Computed values

We ran rev-vdW-DF2 on TlSbPF in R3m (under uniaxial strain of -1.5% in the [1-100] direction) and found that its mean atomic volume is 23.8 A^3/atom.
We ran WC on body-centered cubic elemental rubidium and found that its mean atomic volume is 88.2 A^3/atom. When it is measured, the volume is 88.14 Å³/atom (77 K, diffraction).
We ran PET-MAD-S 1.6 (machine-learned potential) on BiAu5 in R32 (under uniaxial strain of +0.8% in the [1-100] direction) (remark: doubtful: it relaxed to a cell whose proportions differ from the given one's by over 8%) and found that its mean atomic volume is 19.4 A^3/atom.
When Pt2CoRuSi8 in P2/m is calculated with LDA, the mean atomic volume is 14.5 A^3/atom.
When Nb2TaCN2 in C2/m (pressurized to 8 GPa) is calculated with PBE, the mean atomic volume is 10.7 A^3/atom.
When NiCoRu2Si8 in Cm (under uniaxial strain of -1% in the [001] direction) is calculated with PET-OMat-S (machine-learned potential), the mean atomic volume is 13.8 A^3/atom.
When HgZnAu2Ca3Sr3 in Amm2 ((001) plane strained biaxially by +1.2%) is calculated with PET-OMAD-S (machine-learned potential), the mean atomic volume is 30.2 A^3/atom.
We ran PET-OMat-S (machine-learned potential) on ScCu2 in I41/amd and found that its mean atomic volume is 15.2 A^3/atom.